Calculated properties

Q: What does DFT-LDA give for Au4NCl (No. 119) (P = 4 GPa)?
A: The cell volume per atom is 17.0 A^3/atom.

Q: What does DFT-LDA give for CoHgAsBr (No. 156)?
A: The cell volume per atom is 21.1 A^3/atom.

Q: What does MACE-MPA-0 (machine-learned potential) give for CdZnAl4O8 (F-43m) (+1.5% uniaxial strain along [110])?
A: The cell volume per atom is 10.3 A^3/atom.

Task: estimate the DFT-LDA result for Co (No. 225).
Answer: bulk modulus K 272 GPa
Experiment gives Co (Fm-3m) a bulk modulus of 182 GPa (300 K).

Task: estimate the DFT-LDA result for LaYSc2O6 (No. 121) (biaxial ε_∥ = +1.5%, (110) plane).
Answer: cell volume per atom 12.4 A^3/atom

Q: What does MACE-MPA-0 (machine-learned potential) give for Au3Br2I (No. 139) (remark: doubtful: it relaxed to a cell whose proportions differ from the given one's by over 8%)?
A: The lowest zone-center optical phonon frequency (negative if imaginary) is 21.90 cm-1.

Q: What does MACE-MPA-0 (machine-learned potential) give for Ge5Si (No. 156) (biaxial ε_∥ = +0.75%, (11-20) plane)?
A: The strain energy E_s is 1.245 meV/atom and the average in-plane normal stress (+ tensile, − compressive) is 1.151 GPa.

Task: estimate the HSE06@PBE result for SnSiO4 (No. 187) (in the GeSiO4 lattice).
Answer: calculated energy gap 6.04 eV

Q: What does TPSS give for B6PSb5 (No. 156)?
A: The ΔE_f is 0.34 eV/atom.

Task: estimate the DFT (r2SCAN) result for LuYZrTa (No. 25) (biaxial ε_∥ = -1.5%, (001) plane).
Answer: lattice constant a 3.205 Å, length of lattice vector b 5.069 Å, c 5.981 Å, density 9.162 g/cc, mean nearest-neighbor separation 3.064 Å and shortest Y nearest-neighbour distance 3.179 Å

Task: estimate the PET-MAD-S 1.6 (machine-learned potential) result for Hf4ZrN5 (No. 71).
Answer: ΔE_f -1.93 eV/atom

Task: estimate the CHGNet 0.3.0 (machine-learned potential) result for KLaCrO3 (No. 5) (biaxial ε_∥ = +1.6%, (001) plane).
Answer: strain energy E_s 3.598 meV/atom and average in-plane normal stress (+ tensile, − compressive) 2.265 GPa